Task: estimate the PBE+D3(BJ) result for BiSbSe2Te in P2/m.
Answer: harmonic mean of the directional hole effective masses 0.122 m_0

Q: What does rVV10 give for zinc-blende gallium mononitride in F-43m?
A: The G_H is 99.52 GPa and the Hill Young's modulus E_H is 248.4 GPa.
Measurements on GaN (F-43m) find a Young's modulus of 293 GPa (film, Berkovich nanoindentation). Measurements on GaN (wurtzite, P63mc) find a shear modulus of 121 GPa (single crystal, indentation).

Q: What does PBEsol give for tetragonal Ba3SrZr2Pb2O12 in I4mm?
A: The calculated lowest direct bandgap is 0.696 eV.

Q: What does r2SCAN give for monoclinic Ga4As2N3Sb3 in Cm?
A: The average volume per atom is 20.4 Å^3/atom.

Task: estimate the PBE result for rhombohedral Li2TaNbO6 in R-3.
Answer: min. optical phonon freq. at Γ (imag. as negative) -109.5 cm-1

Task: estimate the vdW-DF-cx result for rhombohedral Sn3SiO8 in R-3 (uniaxial strain ε = +3% along [11-20]).
Answer: calculated lowest direct bandgap 0.643 eV

Task: estimate the PBE+D3 result for MgZnAs2O7 in C2 (remark: doubtful: the cell isn't fully relaxed).
Answer: average volume per atom 12.2 Å^3/atom

Q: What does PBE give for cubic Co2RuSi in Fm-3m (cell parameters taken from Co2FeSi)?
A: The density of states N(E) averaged over approximately E_F ± 0.2 eV is 1.360 states/eV per atom, the mean carrier speed at the Fermi energy is 2.066 10⁵ m/s, the degree of spin polarisation around E_F is -55.93 % and the max. atomic spin moment m_s is 1.215 μ_B.

Q: What does LDA give for an atomically thin sheet of BiSbSe3?
A: The VBM depth below vacuum is 5.72 eV.

Q: What does RPBE+U give for cubic Pr2NiTiO6 in Fm-3m (pressure: 12 GPa)?
A: The electronic density of states at the Fermi level N(E_F) is 1.886 states/eV per atom, the degree of spin polarisation around E_F is 100 % and the max. atomic spin moment m_s is 2.069 μ_B.

Q: What does MACE-MPA-0+D3(BJ) (machine-learned potential) give for Janus SnSSe in P3m1 (at 3 GPa)?
A: The average volume per atom is 22.0 Å^3/atom.

Q: What does PBEsol give for BaSrHfZrO6 in Pmmm?
A: The formation energy per atom is -3.43 eV per atom.

Task: estimate the MACE-MPA-0 (machine-learned potential) result for hexagonal Ta2CN in P-6m2.
Answer: average volume per atom 11.3 Å^3/atom

Q: What does PBE+D3(BJ) give for GaAl4P5 in Imm2 (-1% uniaxial strain along [010]) (remark: doubtful)?
A: The electron effective mass m* is 0.33 m_0.

Task: estimate the PBE result for monoclinic InLi7O4 in C2/m.
Answer: formation energy per atom -1.41 eV per atom

Task: estimate the PBEsol result for Zr3N2O3 in Cmc21 (-1% biaxial strain in the (100) plane).
Answer: total energy per atom referenced to zero strain 2.719 meV/atom and average in-plane stress (tensile positive) -2.908 GPa

Q: What does MACE-MPA-0 (machine-learned potential) give for GdLiAl3 in I4mm?
A: The second-order elastic constant C44 is 46.26 GPa, the ν_VRH is 0.257, the longitudinal wave speed c_L in a polycrystal is 5.152 km s⁻¹, the speed of sound (shear waves, polycrystal) is 2.946 km s⁻¹ and the Debye temperature derived from elastic moduli is 362.9 K.

Q: What does GLLB-SC give for tetragonal barium triselenide (BaSe3) in P-42_1m (uniaxial strain ε = -3% along [100])?
A: The calculated E_gap is 1.78 eV.
In experiments on unstrained BaSe3 (P-421m), the band gap is 1.6 eV (powder, optical absorption edge).

Q: What does PBE give for tetragonal WReO6 in P4/mmm (pressure: 2.5 GPa)?
A: The density of states N(E) averaged over approximately E_F ± 0.2 eV is 0.166 states/eV per atom.

Task: estimate the PBE result for monoclinic Ni3PdGeSi3 in Pm (remark: doubtful: it includes the strain energy of another functional's geometry).
Answer: formation energy per atom -0.42 eV per atom

Q: What does PBE give for SmMn2Ni4Ge4 in I-42m?
A: The a-axis length is 6.570 Å and the lattice parameter c is 8.149 Å.

Task: estimate the PBEsol result for orthorhombic ZrTi3O8 in C222 (uniaxial strain ε = -3% along [001]).
Answer: electron effective mass m* 0.65 m_0

Task: estimate the AM05 result for monoclinic MnFe3Ni4 in P2/m (biaxially strained by +1.5% in the (001) plane, cell otherwise fixed).
Answer: density of states N(E) averaged over approximately E_F ± 0.2 eV 0.949 states/eV per atom, degree of spin polarisation around E_F 2.07 % and max. atomic spin moment m_s 2.520 μ_B

Q: What does r2SCAN give for SnPbZrNbO6 in Imm2?
A: The first-shell Sn bond distance (max.) is 2.380 Å.